First-principles data

When Ba2FeSbO6 (R-3m) is calculated with DFT-r2SCAN, the ρ_calc is 6.45 g cm⁻³, the energy relative to competing phases is 49 meV atom⁻¹ and the E_coh per atom is 5.14 eV/atom.
When RhTe6I3 (R-3c) is calculated with r2SCAN+D4, the E_form is -0.24 eV/atom.
We ran r2SCAN+rVV10 on α-dilanthanum trisulfide and found that its total magnetic moment per atom is 0.00 μB/atom.
We ran DFT-r2SCAN on YPb2SbO6 (Fm-3m) and found that its ion-clamped dielectric constant (r²SCAN) is 5.60.
We ran r2SCAN+rVV10 on PtHg2Se2 (Pbam) and found that its E_form is -0.15 eV/atom.
We ran r2SCAN+U on Co2Cs3O5 (Cm) and found that its ρ_calc is 4.10 g cm⁻³.
We ran DFT-r2SCAN on Be2Co2Zr (C2/m) and found that its cell volume per atom is 12.0 Å^3/atom.
We ran r2SCAN+U on Cs3Fe2O3F3 (Cm) and found that its cell volume per atom is 23.5 Å^3/atom.
We ran DFT-r2SCAN on Sr2CdN2 (I4/mmm) and found that its cell volume per atom is 20.3 Å^3/atom.
When TbNiAl2 (Cmcm) is calculated with DFT-r2SCAN, the cell volume per atom is 17.8 Å^3/atom.
We ran DFT-r2SCAN on WYBaKO6 (F-43m) and found that its cell volume per atom is 14.5 Å^3/atom.
When Sn5NdSb4 (R-3m) is calculated with DFT-PBEsol, the E_form is -0.17 eV/atom.
We ran r2SCAN+rVV10 on orthorhombic plumbous chloride and found that its theoretical Eg (direct) is 4.38 eV. In experiments on it, the band gap is 4.86 eV (probably a direct gap, at an unstated temperature, from optical spectra, on microcrystals embedded in NaCl).
When U2ScLiO8 (C2/m) is calculated with DFT-r2SCAN, the cell volume per atom is 12.8 Å^3/atom.
When Ba2Ag5BiTe6 (C2/m) is calculated with r2SCAN+rVV10, the shear modulus G is 16 GPa and the Young's modulus E is 43 GPa.
When SrSn2As2 (R-3m) is calculated with r2SCAN+rVV10, the total magnetic moment per atom is 0.00 μB/atom.
We ran DFT-r2SCAN on LiMgPdP (F-43m) and found that its E_form is -0.50 eV/atom.
We ran DFT-r2SCAN on HfCuLi2O4 (C2/m) and found that its total magnetic moment per atom is 0.00 μB/atom.
We ran r2SCAN+U on La2MnPdO6 (P21/c) and found that its cell volume per atom is 12.6 Å^3/atom.
When AgLaTi2O6 (R32) is calculated with DFT-r2SCAN, the VB-edge O(p) orbital fraction is 44 % and the fraction of silver d states at the valence band edge is 53 %.
When spinel cadmium thiochromite (Fd-3m) is calculated with r2SCAN+rVV10, the maximum local magnetic moment is 2.79 μB, the net magnetization is 0.52 T and the magnetic energy difference ΔE = E_other − EFM (lowest-energy other order) is 12 meV per magnetic atom. When it is measured, the ordered moment is 3 μB (normal cubic spinel, single crystal, for Cr, 2 K, SQUID magnetometry) and the net moment is 0.857 μB/atom (at 2 K, by SQUID magnetometry, on a single crystal).
When LiYCo4 (F-43m) is calculated with DFT-r2SCAN, the maximum local magnetic moment is 1.79 μB, the net magnetization is 0.81 T, the abs((N_↑ − N_↓)/(N_↑ + N_↓)) at EF is 65 % and the magnetic energy difference ΔE = E_other − EFM (lowest-energy other order) is 113.2 meV per magnetic atom.
When FeSiN2 (Cc) is calculated with DFT-r2SCAN, the cell volume per atom is 10.2 Å^3/atom.
We ran r2SCAN+rVV10 on MnZr2Hf3Sb3 (P63/mcm) and found that its cell volume per atom is 20.3 Å^3/atom.